[PBEsol] Cs2PbO3 (space group Cmc2_1), 4 GPa: a = 10.96 Å, b-axis lattice constant = 7.547 Å, unit-cell edge length c = 5.939 Å, ρ_calc = 7.047 g cm⁻³, avg. NN distance rNN = 2.337 Å, minimum first-shell coordination distance d_min of Cs = 2.814 Å; vs lab value: Cs2PbO3 (Cmc21): a = 11.32, b = 7.84, c = 6.05 Å (on the paper's own axes)
[PBE] Cu2FeSnS4 (space group I-42m), uniaxial [110] strain of +1.5%: a = 5.526 Å, unit-cell edge length c = 10.64 Å, ρ_calc = 4.394 g cm⁻³, avg. NN distance rNN = 2.335 Å, minimum first-shell coordination distance d_min of S = 2.303 Å, maximum first-shell bond length around sulfur = 2.514 Å; vs lab value: unstrained Cu2FeSnS4 (stannite, I-42m): density = 4.4 g/cm³; unstrained Cu2FeSnS4 (tetragonal (stannite), I-42m): a = 5.434 Å
[PBE] Ti2HgC2 (space group P4mm): a = 4.009 Å, unit-cell edge length c = 5.352 Å, ρ_calc = 6.184 g cm⁻³, avg. NN distance rNN = 2.108 Å, minimum first-shell coordination distance d_min of Hg = 2.229 Å, maximum first-shell bond length around mercury = 2.229 Å
[PBE] TaNb2AsP2 (space group Cm), uniaxial [100] strain of -1%: a = 11.91 Å, b-axis lattice constant = 3.388 Å, unit-cell edge length c = 10.18 Å, ρ_calc = 8.483 g cm⁻³, avg. NN distance rNN = 2.548 Å, minimum first-shell coordination distance d_min of Ta = 2.545 Å